Calculated properties

formula, space group, case, experiment, functional, remark, result
V2Ni2PtPd, Pmm2, -, -, SevenNet-0 (machine-learned potential), -, energy of formation -0.34 eV/atom
Ag2CuAl3, Pm, -, -, EAM (force field), doubtful: it relaxed to a cell whose proportions differ from the given one's by over 8%, lowest optical phonon at the zone centre (negative if imaginary) 75.80 cm⁻¹
CuNiSn4, R-3m, -, -, DFT-PBEsol, -, elastic constant C33 100.1 GPa; elastic constant C44 30.76 GPa; Poisson's ratio (Hill average) 0.378; longitudinal speed of sound in a polycrystal 3.787 km/s; transverse speed of sound in a polycrystal 1.676 km/s; elastic Debye temperature 205.0 K
Ba2Zn2SiPb, P-6m2, +2.25% shear deformation between [1-100] and [11-20], -, DFT (r2SCAN), without LO-TO splitting, top optical phonon 226 cm-1
Pb2Fe2OS2F2, I4/mmm, -2% biaxial strain in the (001) plane, -, PET-OMat-S (machine-learned potential), without LO-TO splitting, top optical phonon 586 cm-1
half-Heusler HfNiPb, -, -, -, rSCAN, -, energy of formation -0.42 eV/atom
ZrTe2, P2_1/m, -, -, DFT-PBEsol, -, volume 27.9 Å³/atom
SrYCd4, I-4m2, constrained to the SrYGa4 lattice, -, DFT-PBEsol, without LO-TO splitting, top optical phonon 284 cm-1
Mg3Y6Al2In, Immm, -, -, AM05, doubtful: it includes the strain energy of another functional's geometry, energy of formation -0.32 eV/atom
CdHfN2, R-3m, -1.6% (0001) biaxial strain, -, DFT (r2SCAN), -, lowest optical phonon at the zone centre (negative if imaginary) 68.06 cm⁻¹; mean electronic relative permittivity 8.418; long-wavelength refractive index (mean over directions) 2.901; birefringence (extraordinary less ordinary index) -0.129
TiNbMo2, Pm, -, -, PET-OMat-S (machine-learned potential), -, lowest optical phonon at the zone centre (negative if imaginary) 156.3 cm⁻¹
NaGaSi, P6_3/mmc, -, -, SevenNet-l3i5 (machine-learned potential), -, energy of formation -0.08 eV/atom
EuAgSeF, P4/nmm, +3% uniaxial strain parallel to [110], "unstrained EuAgSeF (P4/nmm): volume = 19.89 Å³/atom (293 K, diffraction)", PET-OMat-S (machine-learned potential), -, volume 20.3 Å³/atom
Ga4AlP2BiSb2, Cm, -, -, HSE12s, doubtful, mean electron mass 0.07 m_e
MgMnPd4Au2N2, I4/mmm, -, -, DFT (r2SCAN), not the ground state, energy of formation -0.21 eV/atom
half-Heusler TiPtGe, F-43m, +0.75% uniaxial strain parallel to [110], -, DFT (r2SCAN), without LO-TO splitting, top optical phonon 248 cm-1
Ti2ZnGa, P4/mmm, -, -, hybrid DFT (HSE06), -, elastic constant C13 95.78 GPa; elastic constant C33 162.7 GPa; elastic constant C44 106.5 GPa; Poisson's ratio (Hill average) 0.287; longitudinal speed of sound in a polycrystal 5.676 km/s; transverse speed of sound in a polycrystal 3.103 km/s
Mg2CdZn3S6, P3m1, -, -, DFT-PBEsol, -, hole mass (harmonic mean over directions) 0.605 m_e; shear modulus (Hill average) 22.81 GPa; Young's modulus (Hill average) 61.44 GPa; elastic constant C11 98.51 GPa; elastic constant C12 51.68 GPa
Hg3TeS2, C2, -, -, optB88-vdW, -, mean electron mass 0.65 m_e
SrLaNS, R3m, on the lattice of CaLaNS, -, DFT (r2SCAN), -, mean distance to the nearest neighbour 2.651 Å; mean distance from the Sr site to its 6 nearest neighbours 2.808 Å
Ag2HgSiTe4, I-42m, -, -, PET-OMat-S (machine-learned potential), -, bulk modulus 38 GPa
TlSeO3F, P2_1/m, -, -, DFT (r2SCAN), -, lattice constant a 4.448 Å; lattice constant b 7.076 Å; lattice constant c 6.274 Å; density 5.981 g/cm³; mean distance to the nearest neighbour 1.875 Å; β of the conventional cell 99.87 °
AuAlSe2, C2/c, -, -, PET-OMat-S (machine-learned potential), -, energy of formation -0.51 eV/atom
CuTlTe2, I-42d, -0.5% (001) biaxial strain, -, DFT (r2SCAN), -, lattice constant a 6.275 Å; lattice constant c 12.73 Å; density 6.930 g/cm³; mean distance to the nearest neighbour 2.657 Å; shortest distance from Te to its first shell of neighbours 2.573 Å; longest distance from Te to its first shell of neighbours 2.573 Å